compound, symmetry, system, theory, remark, result, experimental value
Ti3C2Si MAX phase, -, "chromium substitutional on titanium (Cr_Ti) (3-fold site), 1/24 substitution", r²SCAN, -, a-axis lattice constant 3.059 Å; lattice parameter c 17.60 Å; ⟨d⟩ from the doped site to its 3 NNs 1.999 Å; change in average atomic volume -1.002 %, -
HfZr3Nb, -, "(010) surface slab, ~14 Å thick, indexed on the ordered crystal's axes, outermost Zr replaced by Ti", r²SCAN, -, electron work function 3.93 eV, -
In4AlP5, I-4m2, -, GGA-PBEsol, -, electron effective mass m* 0.08 m_0, -
Na2TiO3, -, "(001) surface slab, about 8 Å thick, with potassium in place of the outermost sodium", GGA-PBEsol, -, ionisation energy 4.07 eV, -
8H-SiC, -, "chlorine substitutional on carbon (Cl_C) (site 3 of 4), with 12.5% chlorine", GGA-PBEsol, -, calculated highest occupied to lowest unoccupied eigenvalue gap 0.000 eV, -
Cd2Zn4STeSe4, Cm, -, evGW0@r2SCAN, -, calculated E_g 1.92 eV, -
WSi2C3 (100), Imm2, 9.1 Å slab, GGA-PBEsol, -, electron work function 4.82 eV, -
TlHF2, -, "(100) surface slab, ~9 Å thick, indexed on the ordered crystal's axes, outermost F replaced by Br", GGA-PBEsol, -, ionisation energy 6.96 eV, -
IrSn, P-3m1, "Sb substituting for Sn, 1 in 18", HSE06, -, substitution energy -0.27 eV, -
Sc4ZrN5 (010), Immm, 4.5 Å slab, GGA-PBEsol, -, DOS near E_F (about ±0.2 eV) 0.292 states/eV per atom, -
LiCa3SbO6, R-3c, "sodium substitutional on calcium (Na_Ca), 1/12 substitution", HSE06, -, calculated largest spacing between adjacent energy levels near the Fermi level 5.120 eV; calculated highest occupied to lowest unoccupied eigenvalue gap 0.000 eV; total spin moment per cell 1 μB; largest atomic spin magnetic moment 0.124 μB, -
GaAl2P3, C222_1, -, HSE06, -, E_f -0.66 eV per atom, -
Pt7Cu, Fm-3m, "gold substitutional on platinum (Au_Pt) (next to 12 Pt), 1/28 substitution", BEEF-vdW, -, substitution energy 0.49 eV, -
CaAuAs, P31m, -, HSE06, -, calculated highest occupied to lowest unoccupied eigenvalue gap 0.000 eV, -
Au3Bi5Sb (10-10), P31m, 5.9 Å slab, HSE06, doubtful: it includes the strain energy of another functional's geometry, specific surface energy 0.39 J m⁻², -
Ti2MnTe6, -, two-dimensional (2D) nanosheet, r²SCAN, -, electron work function 4.67 eV, -
Cs2P2MnSe6, P2_1/c, "arsenic substitutional on selenium (As_Se) (site 2 of 3), with 4.17% arsenic", CAM-B3LYP, -, calculated largest spacing between adjacent energy levels near the Fermi level 3.902 eV; calculated highest occupied to lowest unoccupied eigenvalue gap 3.902 eV; total spin moment per cell 19 μB; largest atomic spin magnetic moment 4.495 μB, "undoped Cs2P2MnSe6 (P21/c): band gap 2.19 eV (powder, 295 K, diffuse reflectance)"
In2GaAs2Sb, P-3m1, "(10-10) surface, 3.4 Å film", vdW-DF2, -, electron work function 4.38 eV, -
tetragonal LaNbO4, -, "hafnium substitutional on niobium (Hf_Nb), 1/8 substitution", OFR2, -, calculated largest spacing between adjacent energy levels near the Fermi level 4.070 eV; calculated highest occupied to lowest unoccupied eigenvalue gap 0.000 eV, "LaNbO4 (C2/c): optical gap 4.35 eV (from a fit that allows for excitons, at an unstated temperature, by diffuse reflectance, on a powder)"
Zr2ZnIn (110), Pmmm, 9.9 Å slab, vdW-DF2, -, DOS near E_F (about ±0.2 eV) 1.008 states/eV per atom, -
K2Mo2O7, P-1, "N substituting for O (site 3 of 7), 1 in 28", r²SCAN, doubtful, calculated largest spacing between adjacent energy levels near the Fermi level 1.672 eV, -
Fe2Ni7, P-31m, "palladium substitutional on nickel (Pd_Ni) (next to 6 Fe and 6 Ni), 1/21 substitution", HSE06, -, substitution energy -0.12 eV, -
Zr3Pd12In, P4/mmm, "neutral zirconium-site vacancy (V_Zr) (site 2 of 2), 32-atom supercell, referenced to the pure elements", GGA-PBEsol, -, defect formation enthalpy ΔH_f 5.38 eV, -
Mo3VS6Se2, P-6m2, -, r2SCAN+rVV10, -, largest atomic spin magnetic moment 1.027 μB, -
Mg2Cd2S3Te, R3m, "I substituting for Te, 1 in 4", HSE06, -, calculated largest spacing between adjacent energy levels near the Fermi level 1.843 eV; calculated highest occupied to lowest unoccupied eigenvalue gap 0.000 eV, -
NaSbSeS, P2/m, -, GGA-PBEsol, -, electron effective mass m* 0.20 m_0, -
Sr2CoPtO6, -, "(100) surface slab, around 8 Å in thickness", r²SCAN, -, DOS near E_F (about ±0.2 eV) 0.364 states/eV per atom; DOS spin polarization near E_F -0.46 %; largest atomic spin magnetic moment 2.620 μB, -
L21 MnCo2Ge, -, "zinc substitutional on manganese (Zn_Mn), 1/8 substitution", PBEsol+DMFT, -, maximum long-time d-shell magnetic moment in the paramagnetic phase 3.416 μB; max. instantaneous d moment 3.595 μB, -
Pd2Se3, R-3c, -, HSE06, -, DOS near E_F (about ±0.4 eV) 0.389 states/eV per atom, -
Ca2Pd2Au3 (100), C2/m, 13.4 Å slab, vdW-DF3-opt1, -, DOS near E_F (about ±0.2 eV) 0.372 states/eV per atom, -
Sr2Ir2Sn (010), C2/c, 9.1 Å slab, r2SCAN+SOC, -, electron work function 3.31 eV, -
YAgS2 (100), C2, 10.0 Å slab, GGA-PBEsol, -, ionisation energy 5.93 eV, -